Formula, Space group, System, Method, Remark, Result, experiment
orthorhombic beryllium silicon nitride, Pna2₁, -, optB88-vdW, -, atomic volume 8.5 A^3/atom, volume = 8.36 Å³/atom (diffraction)
Ag2GeS3, Cmc21, on the r2SCAN structure, DD-r²SCANH with spin-orbit coupling, -, computed min. direct gap 1.96 eV, "smallest direct gap = 2.13 eV (powder, UV-vis diffuse reflectance)"
CsCl-type TlBr, Pm-3m, -, OFR2, -, longitudinal sound speed cl 2.33 km/s; shear wave velocity 1.20 km/s; Debye temperature TD 128 K, "longitudinal speed of sound = 2.142 km/s (CsCl type, single crystal, 298 K, Hill average of single-crystal constants, ultrasonic pulse), transverse speed of sound = 1.096 km/s (CsCl type, single crystal, 298 K, Hill average of single-crystal constants, ultrasonic pulse), Debye temperature = 116 K (cubic, single crystal)"
marcasite-type chromium diantimonide, -, -, PBE+D3, D3 may have made this false, local spin moment on Cr 2.46 Bohr magnetons, "ordered moment = 1.94 μB (marcasite, for Cr, neutron diffraction)"
tetragonal CdSe₄SnTl₂, I-42m, -, PBEsol, -, a-axis length 7.973 angstrom; c-axis lattice parameter 6.821 angstrom, "a = 8.049, c = 6.857 Å (polycrystal, powder X-ray diffraction)"
wolframite-type manganese(II) molybdate, -, -, PBEsol, -, computed band gap 0.53 eV, -
tetragonal CuAlTe₂ (copper aluminum telluride), I-42d, -, B3LYP, -, formation energy -0.62 eV/atom, -
B2 AuY, -, -, revPBE+D3, -, atomic volume 22.2 A^3/atom, volume = 22.54 Å³/atom (diffraction)
BGO (BGO), -, -, revPBE, -, atomic volume 16.8 A^3/atom, volume = 15.22 Å³/atom (diffraction)
tetragonal Rh₂SnTi, I4/mmm, -, PBE0, -, atomic volume 15.3 A^3/atom, -
rock-salt barium monoxide, -, -, LDA, -, modulus of elasticity in shear (isotropic) 39.7 GPa; Young's modulus (isotropic average) 103 GPa; isotropic Poisson ratio ν 0.300; elastic stiffness c11 153 GPa; elastic stiffness c12 52.5 GPa; elastic stiffness c13 52.5 GPa, "shear modulus = 36 GPa (cubic, single crystal, 298 K, Hill average from single-crystal moduli), Poisson's ratio = 0.297 (rock salt, 298 K, adiabatic, Hill average of single-crystal constants, ultrasonic pulse), C11 = 126 GPa, C12 = 48.1 GPa (single crystal, 293 K, ultrasonic)"
L12 NbRh₃, -, -, PBEsol, -, bulk modulus B 283 GPa, -
monoclinic SeCl₄ (selenium(IV) chloride), C2/c, -, BLYP, it relaxed far from the starting structure, atomic volume 117.4 A^3/atom, volume = 27.18 Å³/atom (diffraction)
CoSb3, Im-3, on the r2SCAN structure, PBE0, -, computed band gap 1.30 eV, band gap = 0.23 eV (skutterudite)
magnesite (magnesium carbonate), R-3c, -, HSE06, -, computed min. direct gap 7.77 eV, -
WOF4, P-1, -, BEEF-vdW, -, formation energy -2.68 eV/atom, "WOF4 (monoclinic, C2/m): formation enthalpy = -1394.5 kJ/mol (298 K)"
L21 CuRh₂Sn, -, -, BLYP, -, a-axis length 6.331 angstrom, a = 6.146 Å (Heusler)
thio-LISICON Li₄GeS₄, -, -, r2SCAN, -, computed band gap 2.97 eV, band gap = 4.13 eV (orthorhombic)
BiMn2O5, Pbam, -, PBE+U, -, high-frequency dielectric constant 8.85, -
scheelite-type strontium molybdate(VI), I4₁/a, -, PBE+D3, -, highest zone-centre mode frequency (LO/TO splitting included) 893 cm^-1, -
orthorhombic CsDyTe₃Zn, Cmcm, -, HSE06+D3, 4f levels left out, computed min. direct gap 2.01 eV, "band gap = 2.12 eV (orthorhombic, approximate)"
rhombohedral Ca₂N (calcium subnitride), R-3m, -, r²SCANh, -, elastic stiffness c33 58.5 GPa; elastic stiffness c44 3.3 GPa; elastic stiffness c66 39.5 GPa, -
hexagonal BBi₃O₉Te, P6₃, -, HSEsol, -, computed min. direct gap 4.09 eV, -
tetragonal iron monotelluride, -, -, LDA, -, formation energy 0.01 eV/atom, -
monoclinic AsK₃Se₁₁Ta₂, Cc, -, HSE06, -, formation energy -0.82 eV/atom, -
chalcopyrite AgGaS2, I-42d, on the r2SCAN structure, HISS, -, computed min. direct gap 2.79 eV, band gap = 2.62 eV (298 K)
trigonal In₂S₆Zn₃, P3m1, -, revPBE, -, a-axis length 3.947 angstrom; c-axis lattice parameter 18.717 angstrom, "a = 3.87, c = 18.9 Å (X-ray diffraction)"
magnetoplumbite-type strontium ferrite, -, -, r²SCAN0, -, net magnetic moment μ 0.62 Bohr magnetons per atom, "saturation moment per atom = 0.631 μB (M-type hexagonal ferrite, low temperature)"
olivine-type S₄Tm₂Zn, -, -, HSEsol, -, a-axis length 13.195 angstrom; b lattice parameter 7.690 angstrom; c-axis lattice parameter 6.215 angstrom, "a = 13.308, b = 7.769, c = 6.285 Å (diffraction, on the paper's own axes)"
B1 cerium monosulfide, -, -, r²SCAN+D4, -, local spin moment on Ce 1.02 Bohr magnetons, "ordered moment = 0.57 μB (cubic, for Ce, 4.2 K)"
B2 TiRu, Pm-3m, -, r²SCANh, -, atomic volume 14.3 A^3/atom, volume = 14.47 Å³/atom (diffraction)
rock-salt zirconium monocarbide, Fm-3m, -, OFR2, -, elastic stiffness c33 490 GPa; elastic stiffness c44 159 GPa; elastic stiffness c66 159 GPa, "C44 = 159.3 GPa (cubic, single crystal, 298 K)"